Simulation summary

## rock-salt yttrium(II) oxide(100)
r2SCAN+rVV10 results
work function: 3.71 eV

## Ba$_{2}$Rh(0001) (space group P$\bar{3}$m1)
GGA-PBE results
work function: 2.04 eV

## matlockite-type neodymium oxide chloride
r²SCAN results
energy of formation: -3.40 eV/atom
expt.: formation enthalpy = -1000 kJ/mol (powder, average of published experimental values)

## ilmenite-type sodium metabismuthate(0001), against: water
HSE06, with the vacuum from r2SCAN results
ionisation energy by HSE06: 6.90 eV
electron affinity by HSE06: 4.25 eV

## CuZn$_{3}$Po$_{4}$ (space group P$\bar{4}$3m)
r2SCAN+rVV10 results
energy of formation: -0.14 eV/atom

## Ni$_{3}$Sb$_{3}$Te (space group P3m1)
r²SCAN results
net moment: 0.00 μB/atom

## Cu$_{2}$O grown in a hydrogen ambient (10^−2 bar, 500 °C, anion share 0.6) with Na at a doping level of 10^20.7 cm⁻³ and given a post-growth anneal at 500 °C
VASP (PBEsol) results
remark: hydrogen from H2 or its compound with the anion, whichever gives it the lower chemical potential
acceptor level: 0.145 eV

## KLiNb$_{2}$O$_{6}$ (space group R3)
HSE06+D3 results
volume: 12.0 Å³/atom

## RhPbP (space group P4/nmm)
r²SCAN results
net moment: 0.00 μB/atom

## K$_{4}$Ca(CN$_{2}$)$_{3}$ (space group Im$\bar{3}$m)
r²SCAN results
electronic permittivity by r2SCAN: 2.99

## MoNiP(210) (space group Pnma)
RPBE results
adsorption energy of C by RPBE: 2.33 eV
adsorption energy of O by RPBE: -0.38 eV
adsorption energy of C less that of O by RPBE: 2.71 eV

## Ba$_{2}$NiNbO$_{6}$ (space group Fm$\bar{3}$m)
r²SCAN results
energy of formation: -2.64 eV/atom

## DyMgCo$_{3}$Ni (space group R3m)
r²SCAN results
density: 8.22 g/cm³
energy above competing phases: 4 meV/atom
states at Fermi level: 0.78 per eV per atom

## LiBaIr (space group P4/nmm)
r2SCAN+rVV10 results
calculated least direct gap: 0.35 eV

## MoNi$_{2}$P$_{3}$ (space group P$\bar{6}$m2)
r²SCAN results
density: 6.50 g/cm³
energy above competing phases: 29 meV/atom
cohesive energy: 4.73 eV/atom
states at Fermi level: 0.29 per eV per atom

## Pd$_{6}$Ge$_{2}$P (space group P3)
r²SCAN results
energy of formation: -0.51 eV/atom

## RbBaScGe$_{2}$O$_{7}$ (space group P2$_{1}$/m)
r²SCAN results
net moment: 0.00 μB/atom

## LiBa$_{2}$Pt$_{2}$(001) (space group C2/c)
r²SCAN results
surface energy: 0.62 J/m2

## ScMg$_{3}$ (space group I$\bar{4}$3m)
GGA-PBE results
calculated band gap: 0.00 eV

## 20 µm, 4×10¹⁵ cm⁻³ doped 3C-GaN drift region
GGA-PBEsol results
energy above the binaries: 6.5 meV per atom

## EuCuGa$_{3}$(112) (space group I4mm)
RPBE results
adsorption energy of H by RPBE: 0.03 eV

## 14 µm, 2×10¹⁵ cm⁻³ doped 3C-BP drift region
VASP (mBJ) results
remark: an upper limit
log10 of the tunnelling current at breakdown: -20 A/cm²

## SrO2 (space group I4/mmm)
r2SCAN+rVV10 results
volume: 13.7 Å³/atom
expt.: volume = 13.76 Å³/atom (diffraction)

## C face of 3C-SiC(111) with 1/3 ML each of CN, H and SiH$_{3}$ at a strain of +2.6%
HSE results
electron affinity: 5.71 eV